Computed values

CrAsTe in #29, (100) surface, t_film = 6.3 Å
functional: r2SCAN
electron affinity (EA): 4.8 eV

SnZrBr6 in R-3, (11-20) surface, 17.1 Å film
functional: r²SCAN+D3(BJ)-ATM
electron affinity (EA): 4.9 eV

Ga4Se3S in Pmc21, sheet, 2 layers
functional: LDA
remark: doubtful
electron affinity (EA): 4.4 eV

RbKBi2O4 in #5, (100) surface, t_film = 13.1 Å
functional: HISS+SOC
electron affinity (EA): 2.6 eV

Sb6SeTe8 in #12, sheet, 1L
functional: HSE06+D3
electron affinity (EA): 4.2 eV

CuPS in Pnma, (010) surface, 7.1 Å film
functional: HSE03
remark: doubtful: this k-mesh is coarse for a metal
electron affinity (EA): 5.3 eV

Bi2O2BrI, I(Br)^{0} defect in a sheet, calculated in a cell of 24 atoms
functional: SOGGA
remark: doubtful
electron affinity (EA): 4.9 eV

Cd2Zn3S2Se3 in #44, (100) surface, t_film = 6.0 Å
functional: HSE06
electron affinity (EA): 3.6 eV

GaBN2 in #156, (11-20) surface, t_film = 4.3 Å
functional: HSE06
electron affinity (EA): 3.1 eV

copper germanium sulphide in #44, (010) surface, t_film = 5.5 Å
functional: HSE06
electron affinity (EA): 4.6 eV

HfO2, (100) film, about 7 Å thick
functional: rev-vdW-DF2
electron affinity (EA): 2.4 eV

GaAl3P2As2 in #156, (11-20) surface, t_film = 5.9 Å
functional: r²SCAN+rVV10
electron affinity (EA): 4.4 eV

cadmium germanium nitride, (010) film, around 14 Å in thickness, indices relative to the ordered structure's axes
functional: HISS
electron affinity (EA): 4.0 eV

HfSnPtSe6 in #146, sheet, 1L
functional: HSE06+D3(BJ)
electron affinity (EA): 4.7 eV

BaSiTe3 in #2, (100) surface, t_film = 11.3 Å
functional: HSE06
electron affinity (EA): 3.3 eV

HgIn4P4S in R3m, (11-20) surface, 8.3 Å film
functional: PBEsol
electron affinity (EA): 4.1 eV

AcZnAsO in #129, (100) surface, t_film = 4.1 Å
functional: HSEsol
electron affinity (EA): 3.0 eV

CdSbO2F in P21/m, sheet, 2 layers
functional: r²SCAN+D3(BJ)
electron affinity (EA): 4.0 eV

BeCd2ZnS4 in #160, (11-20) surface, t_film = 9.6 Å
functional: HSE03
electron affinity (EA): 3.7 eV

perovskite neodymium scandium oxide, (100) surface, t_film = 5.7 Å
functional: PBEsol
remark: doubtful: the run may have ended in a false, metastable or unconverged electronic or spin state
electron affinity (EA): 3.5 eV

ZrPt2S6 in #12, sheet, 1L
functional: rVV10
electron affinity (EA): 5.0 eV

Na2ZnPH in #11, (100) surface, t_film = 17.9 Å
functional: PBEsol
electron affinity (EA): 1.1 eV

Sr2SeBr2, Te(Br) defect in a sheet, 1 in every 14 substituted
functional: r²SCAN+D3(BJ)
electron affinity (EA): 5.7 eV

cadmium monosulfide in #160, (11-20) surface, t_film = 8.2 Å
functional: HSEsol
electron affinity (EA): 4.0 eV
lab value: CdS (P63mc): electron affinity = 4.8 eV (single crystal, photoemission)